Simulation summary

| compound | symmetry | case | theory | remark | result | lab value |
|---|---|---|---|---|---|---|
| orthorhombic Hf1 O8 Si2 Sn1 | Immm, No. 71 | - | GGA-PBE | - | calculated Eg^dir 2.595 eV | - |
| rhombohedral S5 Sn1 Zn4 | R3m, No. 160 | - | GGA-PBE | - | E_f -0.69 eV/atom | - |
| trigonal Cd2 Ge2 La1 | P-3m1, No. 164 | - | PET-OMat-S (machine-learned potential) | - | E_f -0.37 eV/atom | - |
| TaPtSi2 | Pmn21 | - | PET-OMAD-S (machine-learned potential) | - | E_f -0.45 eV/atom | - |
| TiSiC2 | P3m1 | -1.5% biaxial strain in the (0001) plane | GGA-PBEsol | doubtful | static dielectric constant 19.9 | - |
| PtSeTe | P3m1 | at 1 GPa | rVV10 | - | volume per atom 23.7 A^3/atom | - |
| Pb2HfTiO6 | P4mm | started as Cm | MACE-MPA-0 (machine-learned potential) | - | energy per atom referenced to the P4mm structure 0.00 meV/atom | - |
| gray tin (Sn) | - | - | r²SCAN | - | lattice constant a 6.568 Å; ρ_calc 5.566 g/cm³; mean nearest-neighbour distance 2.844 Å; shortest interatomic distance involving Sn 2.844 Å | a = 6.49 Å (α (grey, cubic)), density 5.7 g/cm³ (less dense allotrope) |
| AlFe3O6 | R3 | - | PET-OMat-S (machine-learned potential) | - | Hill-averaged shear modulus GH 93.84 GPa; VRH-averaged elastic modulus E 242.8 GPa; elastic constant C11 344.9 GPa; elastic constant C12 151.0 GPa; elastic constant C13 121.3 GPa; elastic constant C33 299.2 GPa | - |
| tetragonal Mg1 O6 Ta2 | P4_2/mnm, No. 136 | - | MACE-MPA-0 (machine-learned potential) | - | volume per atom 11.8 A^3/atom | volume 11.38 Å³/atom (diffraction) |
| rhombohedral Pb1 S1 Se1 Sn1 | R3m, No. 160 | - | PET-OMAD-S (machine-learned potential) | - | frequency of the lowest Γ-point optical mode (negative values denote imaginary frequencies) 39.88 cm-1 | - |
| InGaTe3 | P63/mmc | - | GGA-PBE | - | volume per atom 33.2 A^3/atom | - |
| rock-salt HfN | Fm-3m, No. 225 | (001) biaxial strain, ε = -0.8% | revPBE | - | density of electronic states g(E) within roughly 0.2 eV on either side of the Fermi level 0.313 states/eV per atom; mean carrier speed at the Fermi energy 10.59 10⁵ m/s; energy relative to the unstrained structure 2.914 meV/atom; direction-averaged in-plane stress σip (positive for tension) -5.072 GPa | - |
| monoclinic F3 La2 Lu2 N3 | Pm, No. 6 | - | SevenNet-l3i5+D3(BJ) (machine-learned potential) | - | volume per atom 15.5 A^3/atom | - |
| tetragonal Ba1 Nb1 O6 Pb1 Zr1 | P4mm, No. 99 | P = 5 GPa | r²SCAN | - | volume per atom 13.7 A^3/atom | - |
| rhombohedral C5 W1 Zr4 | R-3m, No. 166 | (0001) biaxial strain, ε = +2% | GGA-PBEsol | - | volume per atom 12.5 A^3/atom | - |